Simulation summary

TlGa2(BO3)3 (P-62c) | r2SCAN+rVV10 | net moment 0.00 μB/atom
Cs2PdAu2 (Cmce) | r2SCAN+rVV10 | energy of formation -0.27 eV/atom
Be4Se3S (Pmn2_1) | r²SCAN | shear modulus 59 GPa | Young's modulus 143 GPa
KMgAs(001) (P4/nmm) | band alignment in G0W0 (on r2SCAN's bands) | ionisation energy by G0W0 3.00 eV | electron affinity by G0W0 at the most stable face 0.55 eV
NiCu26Ge3 (Pm) | PBEsol | net moment 0.00 μB/atom
CePa3C4 (P4/mmm) | r2SCAN+rVV10 | bulk modulus 165 GPa
Ru3Sn4Sb3 (Im-3m) | r²SCAN | net moment 0.00 μB/atom
ZrVGe(001) (I4/mmm) | learned potential, on a structure that it relaxed and DFT didn't | adsorption energy of CO by a learned potential, on a structure that it relaxed and DFT didn't -1.27 eV
AgIn31Sn8S32 (R3) | HSEsol | calculated band gap 1.53 eV
Gd3NTe3 (Cmce) | r2SCAN+rVV10 | shear modulus 20 GPa | Young's modulus 55 GPa
Bi23MoAs8Te24 (Cm) | r2SCAN+rVV10 | net moment 0.05 μB/atom
LaBi (I4/mmm) | optB86b-vdW | net moment 0.00 μB/atom
TiNbMo (P3m1), pH: 7 | a Pourbaix diagram (r2SCAN, with tabulated energies of ions and oxides) | driving force to decompose in water at pH 7 and 1.23 V 8.52 eV per atom | share of its atoms other than O and H that dissolve or leave as gas at pH 7 and 1.23 V 31 % | volume of the solids with oxygen that it turns into at pH 7 and 1.23 V, over its own 1.7
HfMo3Cl10 (C2/m) | r2SCAN+rVV10 | density 3.48 g/cm³ | energy above competing phases 13 meV/atom | cohesive energy 4.21 eV/atom
Ni9Rh2O12 (C2/m), (021) surface | r2SCAN+U | surface energy 1.82 J/m2
Ga9Al7O24 (P1) | r²SCAN | binding energy of a hydrogen-like donor 31.9 meV | orbital radius of a hydrogen-like donor 16.4 Å | static permittivity that screens a point charge 13.6
HgZn3Te4 (P3m1) | the study of doping limits (r2SCAN+rVV10, against HSE06's band edges) | p-type doping limit above the valence-band top -0.59 eV | n-type doping limit below the conduction-band bottom 0.60 eV
Fe6AlMoP8Se8 (P1) | r2SCANh | volume 15.9 Å³/atom
PrGaO3 (R-3c) | r2SCAN+U | energy of formation -2.99 eV/atom
FeTaO4(001) (P-42_1m), slab: large | the study of adsorption in HSE06+D4 (starting from r2SCAN's structures) | adsorption energy of OH by HSE06+D4 1.27 eV
Tl8W3O13 (P2) | r²SCAN | density 8.47 g/cm³ | cohesive energy 4.84 eV/atom
rock-salt CdSe | HSE06 | volume 23.0 Å³/atom; vs observed: CdSe (P63mc): volume 28.05 Å³/atom (diffraction)
Mg4HfSn4GeF30 (P1) | r²SCAN | shear modulus 24 GPa | Young's modulus 55 GPa
Al4CO4 (Cc), He_{i} | r²SCAN | binding energy of one added He atom -0.50 eV | volume that one added He atom takes up 2.8 Å³ | change of the cell's net moment with one He atom added 0.00 μB
HgSe (C2/c) | r2SCAN+rVV10 | energy of formation -0.22 eV/atom; vs observed: HgSe (sphalerite, F-43m): formation enthalpy -58.6 kJ/mol
Gd2Si2O7 (P-1), (010) surface | r²SCAN | surface energy 0.93 J/m2
Ga2S3 (Iba2) | DD-r2SCANH with spin-orbit coupling | excess of the least direct gap over the band gap by DD-r2SCANH 0.00 eV
Th2Ni11Zn6(10-11) (R-3m) | PET-MAD, on structures that it relaxed and DFT didn't (remark: on (10−11), next to Ni, Th and Zn) | barrier to splitting gaseous N2 by a learned potential, which relaxed the structures 0.73 eV | barrier to splitting adsorbed N2 by a learned potential, which relaxed the structures 1.69 eV | transition-state energy for splitting N2 by a learned potential, which relaxed the structures 0.73 eV | energy of N2's fragments side by side by a learned potential, which relaxed the structures 0.22 eV
CrSiO3 (Pnma) | r2SCAN+U | largest atomic moment 3.11 μB | magnetisation 0.00 T | lead of parallel spins over the best other order -17 meV per magnetic atom
Sr24MnNbW6N32 (Cm), nonmagnetic calculation | r2SCANh | volume 19.2 Å³/atom
Ca3Mg2RuO3 (P4/mmm) | r2SCAN+rVV10 | surface energy of the lowest termination of the easiest face 0.91 J/m² | work function of the lowest termination of the easiest face 1.24 eV
BiOCl (R-3m) | r2SCAN+rVV10 | calculated band gap 2.90 eV; vs observed: BiOCl (P4/nmm): band gap 3.2 eV (indirect)